Benchmark for gamma-K5YbMo4O16

### Volume
| source | value | notes |
|---|---|---|
| r2SCAN meta-GGA | 16.58 Å³/atom | calculated |
| measured | 16.53 Å³/atom | diffraction |